First-principles data

Compound & Symmetry & Case & Method & Remark & Result & experiment \\
\hline
InGa3Te4 & P3m1, no. 156 & neutral In on the Ga site (InGa) (site 2 of 3), 32-atom cell, chemical potentials of the pure elements & PET-OMat-S+D3(BJ) (machine-learned potential) & - & energy of formation 0.11 eV & - \\
K2ClBr & P4/mmm & (110) surface, 6.6 Å film & PET-OMat-S (machine-learned potential) & - & surface formation energy 0.10 J/m^2 & - \\
Sc3Al2N5 & Immm, no. 71 & (010) surface plane, 8.9 Å thick film & r²SCAN & doubtful: it includes the strain energy of another functional's geometry & surface formation energy 1.21 J/m^2 & - \\
Ca4HfZr3S12 & Pm, no. 6 & - & GGA-PBE & doubtful: it includes the strain energy of another functional's geometry & alloy formation enthalpy from the Pnma parent compounds CaZrS3 and CaHfS3 0.018 meV/atom & - \\
Ru2CuAl & Pmn21 & (100) surface, 8.6 Å film & PW91 & doubtful: it includes the strain energy of another functional's geometry & surface formation energy 1.51 J/m^2 & - \\
In5AlP4As2 & P3m1, no. 156 & neutral native In interstitial (In_i), 36-atom cell, chemical potentials of the pure elements & GGA-PBEsol & doubtful & energy of formation 2.30 eV & - \\
LaScO3 & R-3c, no. 167 & - & GGA-PBEsol & - & largest normal-mode wavenumber at the simulation cell's Brillouin-zone center 690.3 cm-1 & - \\
MnP-type PtSi & - & (001) surface plane, 11.8 Å thick film & PW91 & - & calculated energy gap 0.00 eV & bulk PtSi (B31, Pnma): band gap 0 eV (a metal, no gap) \\
InAlN2 & P3m1, no. 156 & (11-20) surface plane, 8.3 Å thick film & DFT-LDA & doubtful: it includes the strain energy of another functional's geometry & surface formation energy 1.70 J/m^2 & - \\
w-BN & P63mc, no. 186 & (10-10) surface plane, 8.8 Å thick film & GGA-PBEsol & - & ionization potential (IP) 6.41 eV & - \\
Ge2SiH & - & two-dimensional crystal, F substituted for the outermost H atoms & HSE & - & calculated energy gap 1.40 eV & - \\
CuO & P42/mmc, no. 131 & (101) surface plane, 7.6 Å thick film & MACE-MPA-0 (machine-learned potential) & - & surface formation energy 0.53 J/m^2 & - \\
In3GaAlAs5 & R3m, no. 160 & (11-20) surface plane, 4.2 Å thick film & GGA-PBE & doubtful: it includes the strain energy of another functional's geometry & surface formation energy 0.41 J/m^2 & - \\
SnSi2C3 & P3m1, no. 156 & neutral vacant Sn site (VSn), 24-atom cell, chemical potentials of the pure elements & MACE-MPA-0+D3(BJ) (machine-learned potential) & - & energy of formation 3.52 eV & - \\
Sc5InN6 & C2/m, no. 12 & (100) surface plane, 4.8 Å thick film & GGA-PBE & doubtful: it includes the strain energy of another functional's geometry & surface formation energy 2.94 J/m^2 & - \\
WMoSe4 & Pmmn & sheet, 4 layers & DFT-LDA & - & E_vac − E_CBM 4.36 eV & - \\
SnGe3Si2N8 & Pm, no. 6 & - & GGA-PBE & - & calculated max. energy gap near E_F 2.060 eV; calculated energy separation between the highest filled and lowest empty states 2.060 eV & - \\
cubic BAs & F-43m, no. 216 & Sn on the As site (SnAs), substituted fraction x = 1/16 & GGA-PBEsol & - & unit-cell parameter a 4.804 Å; average distance from the impurity site to the 4 nearest atoms 2.214 Å; change in average atomic volume 1.656 % & - \\
In3Al2BN6 & P31m, no. 157 & - & PW91 & - & E_f -0.48 eV/atom & - \\
InGa2AlAs4 & R3m, no. 160 & Hg on the Ga site (HgGa) (site 1 of 4), substituted fraction x = 1/12 & r²SCAN & - & unit-cell parameter a 4.093 Å; lattice parameter c 80.63 Å; average distance from the impurity site to the 4 nearest atoms 2.618 Å; change in average atomic volume 0.748 % & - \\
ε-Ti2N & P42/mnm, no. 136 & (001) surface plane, 9.1 Å thick film & GGA-PBEsol & - & E_vac − E_F 2.63 eV & - \\
orthorhombic MgSiN2 & - & (010) surface plane, 9.7 Å thick film & GGA-PBE & - & E_vac − E_CBM 2.59 eV & - \\
WMo3S8 & P-6m2 & - & PBE+D3(BJ) & - & arithmetic mean of the Voigt and Reuss shear moduli 46.28 GPa; Hill Young's modulus E_H 111.6 GPa; second-order elastic constant C11 236.7 GPa; second-order elastic constant C12 54.85 GPa & - \\
WSe2 & - & neutral vacant Se site (VSe) in a sheet, tungsten-rich, 36 atoms/cell & SevenNet-0 (machine-learned potential) & - & energy of formation 1.44 eV & - \\
ilmenite-type NaNbO3 & R-3 & (10-11) surface, 4.5 Å film & GGA-PBE & - & E_vac − E_CBM 2.58 eV & - \\
α-CdSO4 & Pmn21, no. 31 & - & SevenNet-l3i5 (machine-learned potential) & - & average volume per atom 13.1 Å^3/atom & volume 12.12 Å³/atom (diffraction) \\
TiSi & Cmmm & (010) surface, 10.3 Å film & GGA-PBEsol & - & surface formation energy 1.40 J/m^2 & - \\
In3GaSe3S & - & Pb on the In site (PbIn) (next to 1 In, 1 S and 2 Se) in a sheet, 16.7% Pb substitution & vdW-DF-cx & - & E_vac − E_F 4.75 eV & - \\
S & Cmmm & (001) surface, 15.5 Å film & PBE+D3(BJ) & - & DOS within ~0.2 eV of E_F 0.445 states/eV per atom & - \\
KLaF4 & Pmn21, no. 31 & Ca on the K site (CaK), substituted fraction x = 1/4 & SevenNet-l3i5 (machine-learned potential) & - & ΔE_sub -0.50 eV & - \\
ThCr2Si2-type LaCo2P2 & - & (101) surface plane, 7.1 Å thick film & r²SCAN & - & DOS within ~0.2 eV of E_F 0.548 states/eV per atom; max. atomic spin moment m_s 0.030 Bohr magnetons & - \\
GaB2Al3N6 & P31m, no. 157 & - & PET-MAD-S 1.6 (machine-learned potential) & - & arithmetic mean of the Voigt and Reuss shear moduli 151.1 GPa; Hill Young's modulus E_H 377.3 GPa; largest normal-mode wavenumber at the simulation cell's Brillouin-zone center 947.2 cm-1; alloy formation enthalpy from the P3m1 parent compounds GaAlN2 and BAlN2 -39.24 meV/atom; ν (Hill average) 0.248; empirically predicted hardness H_V 22.82 GPa & - \\